Simulation summary

Compound, Space group, Functional, Remark, Result, observed
3R-CuGaO2, -, HSE, -, theoretical band gap 2.45 eV, "band gap 2.55 eV (powder, optical absorption)"
stannite CuInSe4Zn2, -, "derived from HSE06, and from the study of doping limits (r2SCAN, against HSE06's band edges)", -, Fermi energy range ΔE_F between the two doping limits 0.96 eV, -
Ga2TeS, P-6m2, HSE, -, theoretical band gap 0.67 eV, -
CuC2N4H3, P21/c, r2SCAN+rVV10, -, theoretical band gap 2.39 eV, -
KNbNd2O6(011) surface, P21/c, r²SCAN, 4f levels left out, ionisation energy 4.19 eV, -
BiCu8Ga7O16(130) surface, C2/m, r²SCAN, -, surface formation energy 0.69 J/m², -
BCl3Y3(310) surface, I4132, r²SCAN, -, surface formation energy 0.70 J/m², -
Au2Ho2In, P4/mbm, r²SCAN, -, ΔH_f -0.94 eV per atom, -